Simulation summary

## TiMo4 in I4/m, (110) surface, 10.0 Å film
LDA results
computed band gap: 0.0 eV

## WSnO4 in Cmmm, (100) surface, 13.6 Å thick
RPBE results
computed band gap: 0.0 eV
experimental value: bulk WSnO4 (β, cubic, P213): band gap = 2.6 eV

## Th2Ga in I4/mcm, (100) surface, 11.2 Å film
r²SCAN+D4 results
computed band gap: 0.0 eV

## InGaPAs in R3m, (11-20) surface, 8.3 Å thick
LDA results
computed band gap: 1.1 eV

## zinc-blende GaP in F-43m, (110) surface, 5.8 Å film
GLLB-SC results
computed band gap: 1.3 eV
experimental value: bulk GaP (F-43m): band gap = 2.26 eV (300 K)

## Sb4S3Te3 in Cm, 2D sheet, 1 ML
vdW-DF-C09 results
computed band gap: 0.7 eV

## LiInNb2N4 in F222
PBEsol results
computed band gap: 0.0 eV

## 3R-WS2 in R3m
HSE06@PBE results
computed band gap: 1.5 eV
experimental value: optical gap = 2.07 eV (3R)

## LiAsSe2 in C2/m, (110) surface, 16.2 Å film
HSE06@PBE results
computed band gap: 0.5 eV
experimental value: bulk LiAsSe2 (Cc): optical gap = 1.06 eV (at an unstated temperature)

## InS in P63/mmc, 2D sheet, N = 2 layers
optB86b-vdW results
computed band gap: 1.4 eV
experimental value: bulk InS (orthorhombic, Pnnm): band gap = 1.9 eV

## CdZn3O4 in Amm2
HSE06@PBE results
computed band gap: 1.9 eV
experimental value: CdZn3O4 (alloy, P63mc): band gap = 2.46 eV (film, near-band-edge luminescence)

## Al2B3P5 in Cm
LDA results
computed band gap: 0.5 eV

## InSb, (110)-oriented film, t ≈ 9 Å, outermost Sb atoms replaced with As
HSE06@PBE results
computed band gap: 1.1 eV

## TiCrH in Amm2, (110) surface, 8.7 Å thick
PW91 results
remark: doubtful
computed band gap: 0.0 eV

## La3Y3TaNbO14 in P1
HSE06 results
computed band gap: 4.7 eV

## stishovite (SiO2), (100) surface, 12.6 Å thick
LDA results
computed band gap: 4.7 eV
experimental value: bulk SiO2 (P42/mnm): optical gap = 8.75 eV (single crystal, 290 K, optical absorption threshold)

## TiSSe in P63mc, 2D sheet, 1 ML
LDA results
computed band gap: 0.4 eV

## Mg3CdPb2O8 in R-3m
PBE+D3(BJ) results
computed band gap: 0.0 eV

## MgTe in F-43m, (110) surface, 6.9 Å thick
HSE06@PBE results
computed band gap: 3.1 eV
experimental value: bulk MgTe (F-43m): band gap = 3.5 eV (quoted in the Experimental column of Table 1)

## CuGaSeS in P4/mmm
r2SCAN results
computed band gap: 0.0 eV
experimental value: CuGaSeS (I-42d): optical gap = 1.92 eV (absorption)

## ScYO3 in R32
PBE0 results
computed band gap: 7.0 eV
experimental value: ScYO3 (phase not stated): band gap = 5.8 eV (film, co-sputtered on Ge)

## MgZn2HgTe4 in I-42m
PBE0@PBE results
computed band gap: 2.5 eV

## Na3Ba2SrP3 in Amm2
r²SCAN+SOC results
computed band gap: 1.5 eV

## TaNbP4 in Cm, (010) surface, 8.2 Å thick
PBE results
computed band gap: 0.0 eV

## InP, (110) surface, 8.3 Å thick
HSE06@PBE results
computed band gap: 1.9 eV
experimental value: bulk InP (cubic (-43m), F-43m): band gap = 1.35 eV

## AlIn2GaTe4 in I222
HSE03 results
remark: doubtful: the step to a band edge, which was taken from another method's bands, may not hold here
computed band gap: 0.0 eV

## YCo4B in P6/mmm
TPSS results
computed band gap: 0.0 eV

## tetragonal rutile SnO2, (100) surface, 11.9 Å thick
PW91 results
computed band gap: 1.6 eV
experimental value: bulk SnO2 (tetragonal, P42/mnm): band gap = 3.6 eV

## InAl3AsPSb2 in Cm
HSE06 results
computed band gap: 1.5 eV

## ZrOS in P213, (001) surface, 5.7 Å thick
HSE06@PBE results
computed band gap: 3.5 eV

## FeCoNi in Imm2, (100) surface, 6.2 Å film
RPBE results
computed band gap: 0.0 eV

## Pd2PtCo3O6 in C2/m, (100) surface, 9.8 Å thick
PBE results
computed band gap: 0.0 eV